r²SCAN gives ZrSnPtSe6 (zirconium tin platinum selenide) (space group Cm) a computed Eg of 0.90 eV.
PET-MAD-S 1.6 (machine-learned potential) gives LiAlSe2 (lithium aluminum selenide) (space group P-4m2) a formation energy of -1.25 eV/atom.
r2SCAN+D3(BJ) predicts that Mg2Sc3AlO8 (magnesium scandium aluminum oxide) (space group R-3m) (remark: doubtful) has a hole eff. mass (directional harmonic avg.) of 1.204 mₑ.
Measurements on Bi2Te3 (R-3m) find a formation enthalpy of -79.21 kJ/mol (powder, 298 K, EMF of concentration cells). r²SCAN gives Bi2Te3 (bismuth telluride) (space group I41md) (remark: doubtful: it relaxed to a cell whose proportions differ from the given one's by over 8%) a formation energy of -0.03 eV/atom.